{"formula": "ScAl2BN4", "sg": "No. 6", "xc": "LDA", "volume per atom [Å³/atom]": 9.9}
{"formula": "BaScZn4", "sg": "Pmmm", "xc": "PBEsol+SOC", "calculated band-gap energy [eV]": 0.00}
{"formula": "ZrAuAg2", "sg": "I4/mmm", "xc": "PET-OMat-S (machine-learned potential)", "lowest optical-branch frequency at the BZ center (negative for an imaginary mode) [cm^-1]": 92.60}
{"formula": "intermetallic Mg3Cu6AlGa2", "sg": "No. 12", "xc": "PET-OMAD-S (machine-learned potential)", "B_0 [GPa]": 91}
{"formula": "intermetallic AgPtCuAl", "sg": "No. 47", "xc": "EAM (force field)", "remark": "doubtful: it relaxed to a cell whose proportions differ from the given one's by over 8%", "B_0 [GPa]": 142}
{"formula": "In4PAsSb2", "sg": "Pmm2", "xc": "r²SCAN", "volume per atom [Å³/atom]": 31.0}
{"formula": "intermetallic Mg6La4CdAg", "sg": "No. 42", "xc": "BEEF-vdW", "N(E) within ~0.4 eV of E_F [states/eV per atom]": 0.924}
{"formula": "Hf2AlN MAX phase", "sg": "No. 194", "xc": "LDA", "calculated band-gap energy [eV]": 0.00}
{"formula": "CuSnAsTe", "sg": "No. 160", "xc": "LAK", "remark": "doubtful: it includes the strain energy of another functional's geometry", "ΔE_f [eV per atom]": -0.14}
{"formula": "vanadium cobalt sulfide (VCo3S4)", "sg": "No. 215", "case": "keeping the VCo3Se4 lattice", "xc": "GGA-PBEsol", "remark": "without LO-TO splitting", "highest phonon wavenumber at q = 0 (without LO–TO splitting) [cm^-1]": 469}
{"formula": "magnesium yttrium nitride (MgY3N)", "sg": "No. 47", "xc": "optPBE-vdW", "calculated band-gap energy [eV]": 0.00}
{"formula": "rubidium silver rhodium hydride (Rb2AgRhH6)", "sg": "No. 164", "xc": "GW (G0W0@HSE06)", "calculated band-gap energy [eV]": 4.60}
{"formula": "Ga2TeS", "sg": "P63mc", "case": "+2.4% biaxial strain in the (0001) plane", "xc": "MACE-MPA-0+D3(BJ) (machine-learned potential)", "remark": "without LO-TO splitting", "highest phonon wavenumber at q = 0 (without LO–TO splitting) [cm^-1]": 275}
{"formula": "intermetallic CoNi2Mn", "sg": "No. 166", "xc": "r²SCAN", "N(E) within ~0.2 eV of E_F [states/eV per atom]": 0.943, "mean Fermi speed [10⁵ m/s]": 3.123, "electron spin polarization in an energy window around E_F [%]": -68.35, "maximum spin magnetic moment on a single atom [μB]": 3.543}
{"formula": "gold bromide (AuBr)", "sg": "No. 67", "xc": "rev-vdW-DF2", "volume per atom [Å³/atom]": 28.0, "observed": "AuBr (I41/amd): volume 27.85 Å³/atom (diffraction)"}
{"formula": "intermetallic VRuIrPt", "sg": "No. 47", "xc": "r²SCAN", "aggregate shear-wave velocity V_S [km s⁻¹]": 3.556, "Debye temperature derived from elastic moduli [K]": 488.2}
{"formula": "In3Ga4P6As", "sg": "No. 160", "case": "(0001)-plane biaxial strain: +3%", "xc": "MACE-MPA-0+D3(BJ) (machine-learned potential)", "remark": "without LO-TO splitting", "highest phonon wavenumber at q = 0 (without LO–TO splitting) [cm^-1]": 355}
{"formula": "Cu2SiS2Te", "sg": "No. 44", "xc": "SCAN", "calculated band-gap energy [eV]": 0.83}
{"formula": "YIn2GaN4", "sg": "Pmm2", "xc": "optB88-vdW", "remark": "doubtful: it includes the strain energy of another functional's geometry", "ΔE_f [eV per atom]": -0.56}
{"formula": "scandium niobium vanadium oxide (Sc2NbVO7)", "sg": "No. 8", "xc": "HISS", "calculated band-gap energy [eV]": 4.29}
{"formula": "intermetallic Ti4Ru3Ag", "sg": "No. 47", "case": "keeping the Ti4Ru3Cu lattice", "xc": "HSE12s+SOC", "calculated band-gap energy [eV]": 0.00}
{"formula": "Ga2AlP2As", "sg": "No. 119", "case": "2 GPa", "xc": "PET-OMat-S (machine-learned potential)", "Tr(κ_L)/3 at room temperature [W/mK]": 27.20, "phonon thermal conductivity κ_ph in the plane normal to c at room temperature [W/mK]": 30.09, "mean κ_lat of the monoisotopic crystal at room temperature [W/mK]": 27.62}
{"formula": "NiYScSiO6", "sg": "R3", "xc": "PET-OMat-S (machine-learned potential)", "G_VRH [GPa]": 77.02, "polycrystalline Young's modulus (Hill) [GPa]": 199.6, "highest phonon frequency at q = 0 for the cell used in the calculation [cm^-1]": 726.7, "excess enthalpy over a mechanical mixture of R-3 NiY2SiO6 and R-3 NiSc2SiO6 [meV per atom]": 9.209, "Poisson's ratio (Hill)": 0.296, "v_L (polycrystal) [km s⁻¹]": 7.233}
{"formula": "C2BrNO", "sg": "No. 2", "case": "1.5 GPa", "xc": "SevenNet-l3i5+D3(BJ) (machine-learned potential)", "volume per atom [Å³/atom]": 17.4}